A freestanding sheet of Sb₃GaSe₄Te₂ (biaxial strain ε_∥ = +1.5%) was studied in PBE0@PBE, where its calculated minimum vertical band gap equals 1.411 eV.
Measurements on Si (Ia-3) find a volume of 18.26 Å³/atom (diffraction). Si (space group Ia-3) was studied in DFT (PBEsol), where its volume equals 18.1 Å³/atom.
Within MACE-MPA-0 (machine-learned potential), L12 PtAu₃ (-0.5% strain applied along the [111] axis) is found to have a volume of 17.4 Å³/atom.
2H-SiC (space group P63mc) (-1.2% biaxial strain in the (10-10) plane) was studied in MEAM (force field), where its strain energy E_s equals 4.957 meV per atom and its mean in-plane stress (negative in compression) equals -6.480 GPa.
InAl₂P₃ (space group Cmc2₁, orthorhombic) (biaxially strained by -2.25% in the (001) plane, cell otherwise fixed) was studied in DFT (PBE) (remark: doubtful: the k-points may have missed a band edge, or a crossing of bands), where its m_e* equals 0.33 m_0.
Within DFT-LDA, In₄NAs₃ (space group Pmm2, orthorhombic) ((010) in-plane biaxial strain of +1%) (remark: doubtful: the average over energy may be far from the value at the Fermi level itself, and can even change the other way) is found to have a N(E) within ~0.2 eV of E_F of 0.052 states/eV per atom.
Within DFT (PBE), Cd3SSeTe (space group Imm2) (-1% biaxial strain in the (001) plane) is found to have a calculated VBM–CBM gap of 0.41 eV.
Within rigid-ion Morse (force field), Ba₃ZrTi₂O₉ (space group P4mm, tetragonal) (+2% strain applied along the [100] axis) is found to have a volume of 13.7 Å³/atom.
Al₃P₂As (space group P3m1, trigonal) (lattice fixed to that of Ga₃P₂As) was studied in DFT (PBEsol) (remark: without LO-TO splitting), where its highest Γ-point phonon frequency equals 441 cm⁻¹.
Within SCAN, ordered Sn₀.₅Si₁.₅GeC (space group P3m1, trigonal) (remark: doubtful: it includes the strain energy of another functional's geometry) is found to have an E_f of 0.39 eV/atom.
Within DFT (PBEsol), RuFeS₄ (space group P2/m, monoclinic) ((010) in-plane biaxial strain of +0.5%) is found to have a largest Fe–ligand distance in the first coordination shell of 2.247 Å and a perpendicular strain ε_⊥ along the (010) normal of -0.318 %.
SnCdSe₂ (space group P4/mmm, tetragonal) (-2.4% strain applied along the [001] axis) was studied in MS2, where its N(E) within ~0.2 eV of E_F equals 0.181 states/eV per atom, its strain energy E_s equals 5.989 meV per atom and its uniaxial normal stress (compression negative) equals -3.375 GPa.
Within GW (G₀W₀@PBE), rhombohedral perovskite KNbO₃ is found to have a calculated VBM–CBM gap of 3.84 eV.
Within DFT (PBEsol), ZrPdGeSi (space group Pm) is found to have a theoretical density of 7.431 g/cm³, an average nearest-neighbor distance of 2.574 Å, a unit-cell parameter a of 6.239 Å, a unit-cell parameter b of 3.033 Å, a unit-cell parameter c of 7.046 Å and a ∠(a, c) of the conventional cell of 90.07 degrees.
Within PET-OMAD-S (machine-learned potential), PtCu4Al2 (space group R3m) is found to have an E_f of -0.06 eV/atom.
ZrSSe (space group P3m1, trigonal) (-2.4% strain applied along the [112̄0] axis) was studied in DFT (PBE) (remark: doubtful: the gap is so narrow that the bands may be crossed or inverted), where its calculated minimum vertical band gap equals 0.973 eV.